First-principles data

r2SCAN gives LaGaTeSe [Pm] an average electron effective mass of 0.48 mₑ. r2SCAN predicts that MgS [R3m] has an average electron effective mass of 0.28 mₑ. HLE17 gives SiCl₃ [R3̄] (-2.4% biaxial strain in the (0001) plane, other dimensions held) an average electron effective mass of 2.15 mₑ. r2SCAN gives K5CuAs2 [R-3m] an average electron effective mass of 0.24 mₑ. TASK gives CsHgTlCl₆ [P312] an average electron effective mass of 2.14 mₑ. r2SCAN gives ordered In₀.₂Ga₀.₈P [Cm] (on the lattice of InGa4As5) an average electron effective mass of 0.07 mₑ. PBEsol+D3(BJ) gives BAl₄P₄As [I4̄] an average electron effective mass of 0.31 mₑ. TASK gives Ga₂B₆N₅P₃ [P3m1] an average electron effective mass of 0.35 mₑ. r2SCAN gives SrAuO₂ [C2/m] an average electron effective mass of 0.55 mₑ. In the lab, CdSnP2 (I-42d) shows an electron mass of 0.036 m_e (chalcopyrite, 300 K). TASK predicts that chalcopyrite CdSnP₂ has an average electron effective mass of 0.11 mₑ. LDA gives K2NiF4-type Ca₂GeO₄ (+0.75% biaxial strain in the (100) plane) an average electron effective mass of 0.42 mₑ. When MoS2 (P63/mmc) is measured, the electron mass is 0.85 m_e (approximate, electron-doped surface layer, density of order 1e13 cm-2, ARPES). GFN1-xTB (tight binding) gives MoS₂ [P6̄m2] (at 2 GPa) (remark: doubtful: it relaxed to a cell whose proportions differ from the given one's by over 8%) an average electron effective mass of 0.82 mₑ. r2SCAN gives YAgO2 [P63/mmc] an average electron effective mass of 0.62 mₑ. PBEsol gives Sr₃SiN₃ [R3̄] (remark: doubtful: the gap is so narrow that the bands may be inverted) an average electron effective mass of 1.91 mₑ. Experiment gives Ga2O3 (alpha (corundum, rhombohedral), R-3c) an electron mass of 0.297 m_e (film, in the basal plane, infrared ellipsometry). r2SCAN predicts that α-Ga₂O₃ [R3̄c] has an average electron effective mass of 0.25 mₑ. LAK gives AlB4N5 [I-4m2] an average electron effective mass of 0.51 mₑ. r2SCAN predicts that Sn₄Zn₃PbSe₂Te₆ [Pm] (remark: doubtful: the gap is so narrow that the bands may be inverted) has an average electron effective mass of 0.14 mₑ. GFN1-xTB (tight binding) predicts that ordered MoS₁.₅Te₀.₂₅Se₀.₂₅ [Pm] (remark: doubtful: it relaxed to a cell whose proportions differ from the given one's by over 8%) has an average electron effective mass of 0.84 mₑ. rev-vdW-DF2 predicts that demicheleite-(I) (BiSI) [Pnma] has an average electron effective mass of 0.33 mₑ. HISS predicts that ZrSO [Pnma] (remark: doubtful) has an average electron effective mass of 0.88 mₑ. r2SCAN predicts that Ca₃WO₆ [Fm3̄m] (at 3 GPa) (remark: doubtful) has an average electron effective mass of 0.88 mₑ. LDA gives In₂NbVO₈ [P2] an average electron effective mass of 2.12 mₑ. HSE06 predicts that C₆H₁₈Cr₂N₁₂ [R3̄] (+1.6% uniaxial strain along [1-100]) has an average electron effective mass of 2.98 mₑ. r2SCAN predicts that 3R-Lu₂CCl₂ (+2% uniaxial strain along [1-100], other dimensions held) (remark: doubtful) has an average electron effective mass of 0.51 mₑ. r2SCAN+D3(BJ) gives C₆H₁₈B₃Cl₆N₃Pb₃ [R3c] an average electron effective mass of 1.10 mₑ. rev-vdW-DF2 gives C₃FN [P2₁/m] (at 3 GPa) an average electron effective mass of 1.18 mₑ. SCAN predicts that Mg₃Cd₂HgSe₆ [P3m1] (at 4 GPa) has an average electron effective mass of 0.14 mₑ. LAK gives Ge₅Si₂ [R3m] (at 4.5 GPa) an average electron effective mass of 0.28 mₑ. LDA predicts that C₂H₂N₆O₄ [P2₁/c] (at 4 GPa) (remark: doubtful) has an average electron effective mass of 4.94 mₑ. MS0 gives In3B2As5 [Imm2] (remark: doubtful: the gap is so narrow that the bands may be inverted) an average electron effective mass of 0.04 mₑ. r2SCAN+D3(BJ) predicts that CS₂ [Cmce] (remark: doubtful) has an average electron effective mass of 1.08 mₑ. PBEsol gives B2PAs [R3m] an average electron effective mass of 0.30 mₑ.